First-principles data

## titanium orthosilicate (TiSiO4) (space group No. 5), uniaxial [001] strain of +1.5%
MACE-MPA-0 (machine-learned potential) results
volume: 18.6 Å³/atom

## Mn6AlSi (space group No. 200)
PBE results
volume: 11.2 Å³/atom

## Mg6SeSTe4 (space group No. 21)
PBE results
volume: 30.9 Å³/atom

## YBaPI2 (space group No. 187), P = 6 GPa
LDA results
volume: 34.9 Å³/atom

## Y2Sc2InN5 (space group No. 107)
PBE results
volume: 13.3 Å³/atom

## Zr2TiNiSi4 (space group Pm), -3% biaxial strain in the (010) plane
PET-OMAD-S (machine-learned potential) results
volume: 15.0 Å³/atom

## ordered Ge0.375Si0.625 (space group No. 8), P = 8 GPa
Tersoff (force field) results
volume: 19.4 Å³/atom

## Sr3TiMoO7 (space group I4mm), +2% biaxial strain in the (100) plane
PBE results
volume: 13.8 Å³/atom

## bismuth oxyselenide (Bi2O2Se) (space group No. 139)
PET-OMAD-S (machine-learned potential) results
volume: 18.2 Å³/atom
lab value: volume 18.49 Å³/atom (diffraction)

## Rb2PbCdCl6 (space group P4/mmm), at 1.5 GPa
PBE results
volume: 32.3 Å³/atom

## Sc2GaAl3N6 (space group No. 8), uniaxial [100] strain of +1%
MACE-MPA-0 (machine-learned potential) results
volume: 9.9 Å³/atom

## B2SbP (space group P-4m2)
PBE results
volume: 14.7 Å³/atom

## CeBa2NbO6 (space group No. 123)
SevenNet-l3i5 (machine-learned potential) results
volume: 16.3 Å³/atom

## Ga3PAs2 (space group Imm2)
PET-OMat-S (machine-learned potential) results
volume: 22.8 Å³/atom

## ordered Hf0.75Zr0.25N (space group No. 65)
SevenNet-0 (machine-learned potential) results
volume: 11.8 Å³/atom

## InBiS2 (space group No. 187), P = 6 GPa
r2SCAN+SOC results
volume: 24.7 Å³/atom

## K5NaTe3 (space group P-62m)
LDA results
volume: 39.9 Å³/atom

## HfZrGe4Si2O16 (space group C2/m), -0.75% biaxial strain in the (001) plane
PET-MAD-S 1.6 (machine-learned potential) results
volume: 9.7 Å³/atom

## marcasite-type osmium diphosphide (space group No. 58)
PBE results
volume: 15.0 Å³/atom
lab value: volume 14.64 Å³/atom (diffraction)

## rhombohedral AlBiO3
PBEsol results
volume: 11.0 Å³/atom

## W2MoSi6 (space group No. 21), P = 2.5 GPa
PET-OMat-S+D3(BJ) (machine-learned potential) results
volume: 13.0 Å³/atom

## face-centered cubic rhodium
r2SCAN results
volume: 14.0 Å³/atom
lab value: volume 13.75 Å³/atom (diffraction)

## Ag2ZnPbS4 (space group No. 121), (100) plane strained biaxially by -1.2%
PBE results
volume: 24.2 Å³/atom

## Sr2PbMgNb2O9 (space group No. 164), P = 15 GPa
PET-OMat-S (machine-learned potential) results
volume: 12.3 Å³/atom